Relaxed structures from a DFT study of interstitial Pt in BeO (P63mc)

They can include metastable forms and reference structures, such as a clean host or a free molecule. Learned potentials proposed many of the starting structures, and made any amorphous part.

A periodic cell (Be52O52Pt, charge +1, net moment 1 μB), relaxed in r2SCAN with forces of up to 0.40 eV/Å left:
105
Lattice="6.7271 6.991 0 -2.6908 9.3213 0 4.0363 2.3303 8.741" pbc="T T T"
Be 0.075 1.635 0.028
Be 1.357 3.907 0.011
Be -0.048 6.204 0.013
Be 1.377 8.541 0.016
Be 4.042 8.547 0.023
Be -1.239 8.55 0.038
Be 0.002 10.837 0.024
Be 2.703 10.861 0.014
Be 5.375 10.88 0.006
Be 4.022 13.19 0.03
O 3.657 5.216 0.102
Be 2.513 6.224 0.165
Be 5.763 6.424 0.19
Be 1.267 13.043 0.163
O 1.357 3.902 1.658
O -0.034 6.205 1.662
O 5.43 6.237 1.686
O -1.333 8.545 1.704
O 4.033 8.539 1.66
O 1.346 8.551 1.655
O 6.749 8.556 1.696
O -0.02 10.845 1.697
O 2.71 10.849 1.657
O 5.38 10.875 1.651
O 4.021 13.187 1.667
O 2.577 6.281 1.795
O 1.354 13.07 1.788
Be 3.991 5.411 2.065
Be 2.67 3.089 2.227
Be 1.304 5.442 2.249
Be 0.031 7.745 2.175
Be 2.673 7.795 2.243
Be 5.357 7.784 2.199
Be -1.346 10.087 2.192
Be 1.364 10.087 2.179
Be 4.047 10.09 2.192
Be 6.734 10.141 2.166
Be 2.702 12.377 2.241
Be 5.368 12.422 2.198
Be 4.035 14.715 2.205
O 2.674 3.125 3.837
O 4.03 5.441 3.814
O 0.039 7.726 3.815
O 5.334 7.765 3.808
O 1.381 10.079 3.809
O 4.06 10.094 3.846
O 6.719 10.151 3.807
O 4.007 14.713 3.816
O 1.332 5.422 3.883
O 2.683 7.785 3.877
O 2.702 12.4 3.877
O 5.378 12.435 3.854
O 8.043 7.744 3.986
Be 6.548 8.671 4.242
Be 5.399 15.319 4.248
Be 5.344 6.197 4.346
Be 0.117 10.93 4.312
Be 1.352 3.888 4.389
Be 4.054 3.911 4.353
Be 2.694 6.212 4.367
Be 1.351 8.545 4.38
Be 4.001 8.552 4.394
Be 2.728 10.862 4.384
Be 5.377 10.903 4.388
Be 4.025 13.167 4.398
Be 6.74 13.174 4.402
Be 7.629 7.521 5.53
O 6.534 8.578 5.872
O 0.375 11.079 5.851
O 5.308 15.363 5.887
O 4.109 3.97 6.024
O 2.692 6.22 6.032
O 5.392 6.234 6.015
O 3.991 8.548 6.037
O 1.325 8.563 6.031
O 2.8 10.871 6.036
O 5.422 10.881 6.039
O 8.102 10.861 6.037
O 4.044 13.17 6.038
O 6.74 13.202 6.046
Be 2.795 3.224 6.514
Be 1.495 10.109 6.53
Be 4.051 5.481 6.565
Be 2.664 7.764 6.567
Be 5.296 7.769 6.574
Be 4.093 10.096 6.578
Be 6.747 10.092 6.569
Be 2.72 12.424 6.566
Be 5.399 12.421 6.581
Be 8.082 12.431 6.57
Be 3.989 14.689 6.58
Be 6.717 14.753 6.572
Pt 8.595 8.062 7.254
O 6.69 5.357 8.217
O 4.05 5.471 8.222
O 2.653 7.764 8.214
O 5.299 7.78 8.206
O 4.08 10.094 8.233
O 6.749 10.063 8.227
O 2.706 12.415 8.237
O 5.395 12.416 8.231
O 8.075 12.42 8.215
O 6.696 14.765 8.228
O 9.507 10.185 8.254
O 8.2 17.101 8.266

A periodic cell (Be52O52Pt, charge -1, net moment 1 μB), relaxed in r2SCAN with forces of up to 0.40 eV/Å left:
105
Lattice="6.7271 6.991 0 -2.6908 9.3213 0 4.0363 2.3303 8.741" pbc="T T T"
Be -1.266 8.55 0.005
Be 1.366 8.568 0
Be 1.563 4.017 0.052
Be 5.667 6.368 0.056
Be 2.462 6.291 0.184
Be 1.317 12.959 0.169
O 3.123 4.906 0.545
O -0.033 6.218 1.638
O 5.402 6.206 1.637
O 4.061 8.539 1.65
O 1.323 8.602 1.641
O 2.768 10.8 1.645
O 5.407 10.873 1.639
O 4.056 13.174 1.648
O 1.351 3.896 1.707
O -1.34 8.542 1.671
O 6.755 8.544 1.671
O -0.012 10.846 1.66
O 1.471 12.912 1.827
Be 3.924 5.364 1.947
O 2.503 6.442 1.853
Be 1.378 10.11 2.15
Be 2.71 3.081 2.213
Be 5.37 7.744 2.164
Be 0.026 7.764 2.159
Be -1.338 10.085 2.169
Be 4.093 10.07 2.175
Be 6.752 10.119 2.159
Be 5.395 12.422 2.174
Be 4.018 14.715 2.164
Be 1.308 5.479 2.255
Be 2.665 7.885 2.261
Be 2.79 12.318 2.255
O 2.694 3.136 3.819
O 4.03 5.43 3.796
O 0.04 7.742 3.793
O 5.36 7.751 3.788
O 1.405 10.091 3.778
O 4.083 10.09 3.835
O 6.735 10.123 3.799
O 5.404 12.428 3.834
O 4.02 14.714 3.785
O 1.336 5.429 3.886
O 2.699 7.817 3.895
O 8.091 7.758 3.895
O 2.744 12.381 3.889
Be 0.145 10.943 4.239
Be 5.385 15.398 4.249
Be 4.068 3.908 4.342
Be 2.716 6.213 4.349
Be 5.36 6.189 4.321
Be 6.629 8.598 4.253
Be 1.358 3.881 4.379
Be 1.354 8.553 4.378
Be 4.038 8.552 4.384
Be 2.74 10.85 4.389
Be 5.405 10.883 4.372
Be 4.053 13.171 4.377
Be 6.746 13.193 4.392
Be 8.111 7.77 5.68
O 6.64 8.58 5.836
O 0.193 10.964 5.794
O 5.377 15.416 5.833
O 4.086 3.911 6.011
O 2.712 6.216 6.019
O 5.409 6.222 5.984
O 1.33 8.55 6.019
O 4.024 8.556 6.007
O 2.736 10.858 6.021
O 5.411 10.872 6.015
O 8.098 10.856 6.025
O 4.063 13.171 6
O 6.748 13.193 6.027
Be 2.74 3.113 6.539
Be 2.686 7.767 6.545
Be 5.372 7.78 6.521
Be 2.718 12.419 6.541
Be 4.05 14.726 6.519
Be 4.081 5.458 6.564
Be 1.366 10.098 6.555
Be 4.067 10.099 6.561
Be 6.758 10.064 6.565
Be 5.408 12.415 6.559
Be 8.103 12.419 6.554
Be 6.713 14.766 6.568
Pt 8.224 7.85 7.717
O 6.731 5.283 8.137
O 5.252 7.844 8.136
O 4.106 5.488 8.205
O 2.666 7.761 8.189
O 4.073 10.117 8.213
O 6.715 10.147 8.225
O 9.546 10.217 8.213
O 2.718 12.409 8.204
O 5.41 12.416 8.207
O 8.124 12.404 8.194
O 6.763 14.668 8.221
O 8.23 17.091 8.223
Be 4.123 3.978 8.737
Be 3.975 8.552 8.715
Be 8.113 10.855 8.735
Be 6.79 13.149 8.737
Be 4.044 13.15 8.718
Be 9.473 13.201 8.72
Be 8.062 15.52 8.736

A periodic cell (Be52O52Pt, charge -1, net moment 1 μB), relaxed in r2SCAN with forces of up to 0.12 eV/Å left:
105
Lattice="6.7271 6.991 0 -2.6908 9.3213 0 4.0363 2.3303 8.741" pbc="T T T"
Be 1.334 3.842 0.005
Be 5.373 6.214 0.001
Be 2.733 10.852 0.034
Be 1.347 13.179 0
Pt 6.878 8.439 1.185
O 0.037 6.194 1.64
O 2.694 6.184 1.639
O 1.339 8.51 1.635
O 3.897 8.461 1.572
O 5.39 11.03 1.586
O 1.347 13.154 1.648
O 4.019 13.227 1.64
O 1.387 3.924 1.671
O 5.315 6.137 1.664
O -1.263 8.408 1.652
O 0.166 10.827 1.662
O 2.774 10.847 1.663
Be 2.691 3.059 2.182
Be 1.374 5.442 2.18
Be 4.011 5.362 2.183
Be 0.043 7.701 2.184
Be 2.641 7.736 2.157
Be 4.27 9.965 2.241
Be 1.468 10.065 2.174
Be 2.716 12.383 2.169
Be 5.37 12.49 2.157
Be 4.024 14.773 2.173
Be -1.066 9.919 2.252
Be 5.136 7.674 2.353
Be 6.681 10.329 2.359
O 5.799 9.065 2.72
O 1.382 5.498 3.829
O 8.077 7.737 3.836
O -0.005 7.76 3.843
O 2.653 7.772 3.824
O 1.352 10.07 3.824
O 2.7 12.403 3.843
O 5.384 12.461 3.816
O 4.032 14.74 3.823
O 2.701 3.079 3.855
O 4.002 5.338 3.856
O 4.046 10.087 3.894
O 5.173 7.523 4.016
O 6.824 10.369 4.02
Be 6.599 8.603 4.126
Be 4.037 3.822 4.345
Be 2.698 6.236 4.345
Be 2.702 10.825 4.335
Be 4.063 13.205 4.327
Be 1.417 3.98 4.42
Be 5.358 6.083 4.419
Be 1.33 8.533 4.367
Be 3.993 8.5 4.431
Be -0.012 10.843 4.351
Be 5.393 10.929 4.427
Be 6.739 13.207 4.367
Be 5.36 15.521 4.378
O 2.684 6.242 5.981
O 5.416 6.153 6.039
O 1.33 8.535 6.019
O 6.709 8.543 5.981
O 9.404 8.498 5.977
O 2.685 10.812 5.964
O 8.098 10.913 6.035
O 4.092 13.201 5.957
O 6.742 13.2 6.019
O 5.376 15.512 6.023
O 4.051 3.848 6.087
O 4.021 8.53 6.058
O 5.359 10.888 6.055
Be 2.828 12.335 6.399
Be 4.03 5.534 6.469
Be 5.401 7.751 6.524
Be 8.033 7.752 6.521
Be 9.322 10.017 6.464
Be 1.335 10.08 6.541
Be 6.717 10.08 6.51
Be 2.677 7.781 6.563
Be 4.036 10.073 6.564
Be 5.413 12.424 6.572
Be 8.086 12.44 6.566
Be 4.051 14.724 6.566
Be 6.724 14.748 6.561
Be 4.079 3.837 7.876
O 4.017 5.519 8.045
O 9.327 10.028 8.042
O 2.879 12.312 7.96
O 6.733 5.397 8.211
O 5.39 7.736 8.191
O 8.063 7.733 8.188
O 2.678 7.789 8.187
O 4.05 10.06 8.197
O 6.708 10.064 8.161
O 5.434 12.414 8.209
O 8.097 12.42 8.198
O 6.734 14.743 8.207
O 8.068 17.092 8.191
Be 4.052 8.523 8.726
Be 6.725 8.517 8.717
Be 5.391 10.848 8.72
Be 8.05 10.84 8.701
Be 2.705 10.86 8.726
Be 4.062 13.166 8.739
Be 9.426 13.225 8.721
Be 8.067 15.541 8.739
